First-principles data

As measured, PbSnO3 (Fd-3m) has a band gap of 2.8 eV (powder, UV-vis diffuse reflectance). According to rev-vdW-DF2, PbSnO3 [P4mm] (remark: doubtful) has a calculated bandgap of 1.07 eV. According to DFT (r2SCAN), cubic perovskite SrZrO3 has a calculated bandgap of 3.95 eV. At the r2SCAN+rVV10 level, ordered Sc0.625Al0.375N [P-6m2] shows a calculated bandgap of 1.66 eV. According to GW (G0W0@PBEsol), Li2PdO2 [Immm] has a calculated bandgap of 2.95 eV. Experiment gives unstrained GeSe2 (amorphous) an optical gap of 2.2 eV (optical absorption). At the hybrid DFT (HSE06) level, GeSe2 [I-42d] (+3% uniaxial strain along [001]) shows a calculated bandgap of 2.47 eV. At the PBEsol0 level, TiGeO4 [Cmmm] shows a calculated bandgap of 3.55 eV. Experiment gives unstrained HfSiO4 (amorphous) a band gap of 6.0 eV. According to HSE06@PBE, HfSiO4 [Cmmm] (-1.2% biaxial strain in the (100) plane) has a calculated bandgap of 3.65 eV. According to rVV10, AlBSb2 [C2/m] has a calculated bandgap of 0.00 eV. At the HSE06@PBE level, LaB3O6 [C2/c] (-1.2% biaxial strain in the (001) plane) shows a calculated bandgap of 8.05 eV. According to hybrid DFT (HSE06), Al5B2N7 [R3m] has a calculated bandgap of 4.24 eV. Measurements on CdIn2S4 (Fd-3m) find a band gap of 2.3 eV (thiospinel, powder, UV-vis/NIR diffuse reflectance). According to DFT-LDA, cubic CdIn2S4 has a calculated bandgap of 1.21 eV. In the lab, unstrained MgCl2 (R-3m) shows a band gap of 9.2 eV. According to HSE06@PBE, MgCl2 [P42/mnm] (+2% biaxial strain in the (001) plane) has a calculated bandgap of 5.89 eV. At the MS2 level, AlBN2 [P-6m2] (at 2 GPa) shows a calculated bandgap of 2.51 eV. According to DFT (PBE), AgCoAl2 [R3m] has a calculated bandgap of 0.00 eV. At the DFT (PBEsol) level, Ba3CaP2O [P4/mmm] shows a calculated bandgap of 0.00 eV. At the HSE06@PBE level, KAg3Li4S4 [P-43m] shows a calculated bandgap of 1.99 eV. In experiments on KBr (Fm-3m) at ambient pressure, the band gap is 7.5 eV. According to hybrid DFT (HSE06), rock-salt KBr [Fm-3m] (at 4 GPa) has a calculated bandgap of 5.95 eV. Measurements on unstrained TiTe2 (P-3m1) find a band gap of 0 eV (metallic, no gap). According to DFT-LDA, 1T-TiTe2 [P-3m1] (-0.8% biaxial strain in the (0001) plane) has a calculated bandgap of 0.00 eV. According to GW (G0W0@PBE), Li4PCl [R-3m] (+2% biaxial strain in the (0001) plane) has a calculated bandgap of 1.89 eV. According to WC, Nb4C3Si [P63/mmc] has a calculated bandgap of 0.00 eV. At the BLYP+D3 level, ordered CaBr0.5I1.5 [P3m1] (on the lattice of Pb2BrI3) shows a calculated bandgap of 3.75 eV. When SiC (4H, P63mc) at ambient pressure is measured, the band gap is 3.1 eV (298 K). According to GW (G0W0@PBEsol), 4H-SiC [P63mc] (at 15 GPa) has a calculated bandgap of 3.11 eV. When WSSe (P3m1) is measured, the optical gap is 1.89 eV (film, 1 layer, 4 K, reflectance contrast and photoluminescence). At the HSE06@PBE level, 2H-WSSe [P63mc] (+1.5% shear strain between [1-100] and [11-20]) shows a calculated bandgap of 1.22 eV. At the DFT (PBE) level, ordered Hg0.8Zn0.2Te [I-4m2] shows a calculated bandgap of 0.00 eV.